First-principles data

Formula  Symmetry  System  Method  Remark  Result  expt.
tetragonal B₅N₄As  I4̄m2, tetragonal  -  GGA-PBEsol  -  volume 7.2 Å³/atom  -
SrTiNiAs2  I-4m2  -  SCAN  -  density of states within about 0.2 eV of the Fermi level 0.184 states/eV per atom  -
Ca2Mg2AsS2Cl  Imm2  -  LDA  -  calculated smallest direct gap 1.750 eV  -
orthorhombic W₂HfN₂  Immm, orthorhombic  -  HSE  without LO-TO splitting  highest zone-center phonon frequency 615 cm-1  -
Lu2ScInN4  P4/mmm  -  PET-MAD-S 1.6 (machine-learned potential)  -  shear modulus (Hill average) 140.6 GPa; Young's modulus (Hill average) 333.9 GPa; elastic constant C11 356.5 GPa; elastic constant C12 87.31 GPa; elastic constant C13 87.40 GPa; elastic constant C33 363.0 GPa  -
tetragonal SiS₂  I4̄2d, tetragonal  -0.8% biaxial strain in the (001) plane  r²SCAN  -  strain normal to the (001) plane 0.829 %  -
monoclinic AlInSc₂N₄  P2/m, monoclinic  -  SCAN  doubtful: it includes the strain energy of another functional's geometry  formation energy -1.34 eV/atom  -
BaOBr  C2/m  -  rVV10  -  formation energy -2.26 eV/atom  -
K3H2F  Immm  at 4.5 GPa  HSE  -  volume 18.1 Å³/atom  -
Nb2MoCo  P4/mmm  -  r²SCAN  -  lowest optical phonon at the zone centre (negative if imaginary) 121.0 cm⁻¹  -
tetragonal CuKO  I4/mmm, tetragonal  -3% biaxial strain in the (001) plane  r²SCAN  -  volume 18.7 Å³/atom  unstrained CuKO (I4/mmm): volume = 19.82 Å³/atom (diffraction)
Hf4NiGe  I422  -  PBEsol+DMFT  -  largest lasting moment of a d shell in the paramagnet 0.073 μB; largest instantaneous moment of a d shell 1.046 μB; mass enhancement of the quasiparticles 1.040  -
cubic GaCo₂Ge  Fm3̄m, cubic  +4.5% biaxial strain in the (001) plane  GGA-PBEsol  -  lowest optical phonon at the zone centre (negative if imaginary) 127.7 cm⁻¹  -
CdZn2SeTe2  Imm2  -  GGA-PBEsol  -  calculated band gap 0.69 eV  -
trigonal Mo₃TiS₄Te₄  P3m1, trigonal  +1% uniaxial strain along [11-20]  OFR2  -  density of states within about 0.4 eV of the Fermi level 0.342 states/eV per atom  -
orthorhombic InHI  Immm, orthorhombic  -  GGA-PBEsol  -  formation energy -0.34 eV/atom  -
tetragonal Al₂ZnS₄  P4̄2m, tetragonal  -  GGA-PBEsol  -  volume 20.1 Å³/atom  Al2ZnS4 (Fd-3m): volume = 17.88 Å³/atom (diffraction)
Al4GaP3Se3  Pmm2  -  r²SCAN  -  mean electron effective mass 0.41 m_e  -
Co4Al3Sn  P4/mmm  on the lattice of Co4Al3Ge  LDA  -  density of states within about 0.2 eV of the Fermi level 0.639 states/eV per atom; spin polarisation near the Fermi level 5.14 %; largest spin moment on one atom 0.385 μB  -
rhombohedral BiSc₂NaO₆  R3, rhombohedral  -  GGA-PBEsol  -  static dielectric constant 15.4  -
tetragonal Ga₂FeSe₄  I4̄, tetragonal  -  vdW-DF2  -  density of states within about 0.2 eV of the Fermi level 0.527 states/eV per atom; spin polarisation near the Fermi level -98.80 %; largest spin moment on one atom 3.229 μB  -
orthorhombic PdNb₅  Cmmm, orthorhombic  -2% biaxial strain in the (010) plane  HSE  without LO-TO splitting  highest zone-center phonon frequency 258 cm-1  -
Rb2SnCd2Te4  C2/m  -  LDA  -  calculated band gap 0.82 eV  -
monoclinic W₃Ti  C2/m, monoclinic  -  HSE  -  density of states within about 0.4 eV of the Fermi level 0.575 states/eV per atom  -
Ta2PtCu3  R-3m  on the lattice of Ta2PtAl3  PET-MAD-S 1.6 (machine-learned potential)  -  lowest optical phonon at the zone centre (negative if imaginary) 43.13 cm⁻¹  -
monoclinic ordered InSb₀.₂₅P₀.₇₅  Cm, monoclinic  -  GFN1-xTB (tight binding)  without LO-TO splitting  highest zone-center phonon frequency 335 cm-1  -
trigonal AlInAsSb  P3m1, trigonal  -  GGA-PBEsol  -  lowest optical phonon at the zone centre (negative if imaginary) 41.41 cm⁻¹; mean lattice thermal conductivity at 300 K 15.88 W/(m K); lattice thermal conductivity across the c axis at 300 K 16.93 W/(m K); lattice thermal conductivity along the c axis at 300 K 13.78 W/(m K); mean lattice thermal conductivity at 300 K with a single isotope of each element 15.98 W/(m K)  -
orthorhombic PtRhWV  Pmmm, orthorhombic  -  HSEsol  -  calculated band gap 0.00 eV  -
trigonal ScKS₂  P3̄m1, trigonal  -  HISS  -  volume 23.1 Å³/atom  ScKS2 (R-3m): volume = 22.76 Å³/atom (292 K, diffraction)
Ba2BiTaO6  R-3  -  PBEsol0  -  calculated smallest direct gap 4.299 eV  Ba2BiTaO6 (R-3): band gap = 3.2 eV (film, 40 nm, optical absorption)
tetragonal ordered Mg₀.₅Zn₀.₅O  P4̄m2, tetragonal  -1% uniaxial strain along [001]  r²SCAN  -  lattice constant a 3.253 Å; lattice constant c 4.457 Å; density 4.284 g/cm³; mean distance to the nearest neighbour 1.966 Å; shortest distance from Mg to its first shell of neighbours 1.961 Å; longest distance from Mg to its first shell of neighbours 1.961 Å  -
orthorhombic Bi₂SO₆  Ccce, orthorhombic  -  r²SCAN+D3(BJ)-ATM  -  highest zone-centre vibration of the computed cell 1129 cm⁻¹  -